Simulation summary

NbAu3 (Pmmn)
functional: PET-OMat-S (machine-learned potential)
shear modulus (Hill average): 50.03 GPa
Young's modulus (Hill average): 135.8 GPa
Poisson's ratio (Hill average): 0.357
longitudinal speed of sound in a polycrystal: 3.754 km/s
transverse speed of sound in a polycrystal: 1.772 km/s
elastic Debye temperature: 227.3 K

CO2 (P43212)
functional: DFT-PBEsol
elastic constant C33: 215.3 GPa
elastic constant C44: 194.1 GPa
Poisson's ratio (Hill average): 0.112
longitudinal speed of sound in a polycrystal: 9.899 km/s
transverse speed of sound in a polycrystal: 6.542 km/s
elastic Debye temperature: 1086 K
experiment: CO2 (Pa-3): Poisson's ratio = 0.26 (80 K), longitudinal speed of sound = 2.9 km/s (80 K, sound velocity measurement by Yamashita and Kato), transverse speed of sound = 1.65 km/s (80 K, sound velocity measurement by Yamashita and Kato), Debye temperature = 151.8 K (calorimetric, low-temperature limit)

AlN (F-43m), uniaxial [111] strain of +1.5%
functional: DFT-r2SCAN
volume: 11 Å³/atom
experiment: unstrained AlN (P63mc): volume = 10.43 Å³/atom (diffraction)

ZrAuIn (F-43m)
functional: RPA@r2SCAN
formation energy: -0.5 eV/atom